First-principles data

formula & symmetry & method & average volume per atom [Å^3/atom] & experimental value \\
\hline
cadmium thiogallate (CdGa$_2$S$_4$) & - & r2SCANh & 22.8 & volume 22.37 Å³/atom (diffraction) \\
OsGe$_2$ & C2/m & revPBE & 16.3 & - \\